PET-MAD-S 1.6 (machine-learned potential) run on B11 TiAg (P4/nmm) finished: average volume per atom = 17.2 Å3/atom [lab value: TiAg (P4/mmm): volume = 17.17 Å³/atom (diffraction)]
rev-vdW-DF2 run on InB5As6 (No. 38) finished: average volume per atom = 19.8 Å3/atom
DFT-PBE run on orthorhombic NiGe (Pnma) finished: average volume per atom = 13.7 Å3/atom [lab value: volume = 13.40 Å³/atom (diffraction)]
DFT-PBE run on brookite TiO2 finished: average volume per atom = 11.0 Å3/atom [lab value: volume = 10.72 Å³/atom (diffraction)]
DFT-PBE run on ordered Cd0.5Zn0.5S (No. 156) finished: average volume per atom = 22.9 Å3/atom
DFT-PBEsol run on BaSrIn2As2 (No. 6) finished: average volume per atom = 30.3 Å3/atom
DFT-PBE run on TaWMo2Si8 (No. 119) finished: average volume per atom = 13.9 Å3/atom
DFT-PBEsol run on Hf2SiN4 (No. 74) finished: average volume per atom = 11.4 Å3/atom